monoclinic SiGe in Pm | Tersoff (force field) | volume 21.3 Å³ per atom
VHfZrNbO8 in I-4, at 6 GPa | MACE-MPA-0 (machine-learned potential) | volume 10.8 Å³ per atom
orthorhombic V3Mn3Sn2 in Amm2 | DFT (PBEsol) | volume 14.2 Å³ per atom
HfTiN in Cmmm, -0.5% uniaxial strain along [100] | DFT (r2SCAN) | volume 13.7 Å³ per atom
orthorhombic CoPd3Ni2 in Amm2, +2% biaxial strain in the (001) plane | EAM (force field) | volume 13.5 Å³ per atom
cubic MnTi2O4 in Fd-3m | PBE+U | volume 11.6 Å³ per atom
hexagonal NbWAl in P-6m2 | DFT (PBEsol) | volume 16.4 Å³ per atom
orthorhombic Ge3Si3N8 in Imm2, +1.5% uniaxial strain along [100] | PET-OMAD-S (machine-learned potential) | volume 9.2 Å³ per atom
CuAu-ordered InGaSb2, -1% biaxial strain in the (001) plane | CHGNet 0.3.0 (machine-learned potential) | volume 33.1 Å³ per atom
hexagonal Pd2TeSe in P-6m2, at 1 GPa | PET-MAD-S 1.6 (machine-learned potential) | volume 24.1 Å³ per atom
tetragonal perovskite BTO | DFT (r2SCAN) | volume 13.0 Å³ per atom [lab value: volume 12.85 Å³/atom (diffraction)]
hexagonal MoSSe in P6_3mc, +1.6% biaxial strain in the (0001) plane | MACE-MPA-0+D3(BJ) (machine-learned potential) | volume 19.3 Å³ per atom
monoclinic CdMnSeTe in Cm, -0.5% biaxial strain in the (001) plane | DFT (PBEsol) | volume 29.0 Å³ per atom
trigonal SnZrWSe6 in P3m1, at 6 GPa | rev-vdW-DF2 | volume 21.2 Å³ per atom
3R-TaS2 in R3m, started as R3m (form 1) | PBE+D3(BJ) | volume 18.7 Å³ per atom [lab value: TaS2 (Fmm2): volume 35.06 Å³/atom (diffraction)]
tetragonal barium peroxide in I4/mmm, +1.6% biaxial strain in the (100) plane | DFT (PBEsol) | volume 16.3 Å³ per atom [lab value: unstrained BaO2 (I4/mmm): volume 16.52 Å³/atom (diffraction)]
Mo in Im-3m, at 6 GPa | LAK | volume 16.0 Å³ per atom [lab value: Mo (Im-3m) at ambient pressure: volume 15.59 Å³/atom (diffraction)]
rhombohedral Bi2RuFeO6 in R3, +1% biaxial strain in the (0001) plane | PET-OMat-S (machine-learned potential) | volume 13.3 Å³ per atom
orthorhombic potassium niobate in Amm2 | MACE-MPA-0 (machine-learned potential) | volume 13.7 Å³ per atom [lab value: volume 12.94 Å³/atom (diffraction)]
orthorhombic Sc2ZrAs2S2 in Pmmm | DFT (LDA) | volume 20.2 Å³ per atom
trigonal In4SbAs3 in P3m1 | DFT (PBE) | volume 31.6 Å³ per atom
Y4As2Se3 in P-6m2 | DFT (LDA) | volume 26.0 Å³ per atom
orthorhombic ZnFeNiO4 in Imma, +0.5% biaxial strain in the (100) plane | DFT (PBE) | volume 10.2 Å³ per atom
cubic LiCd in Pm-3m | revPBE | volume 18.9 Å³ per atom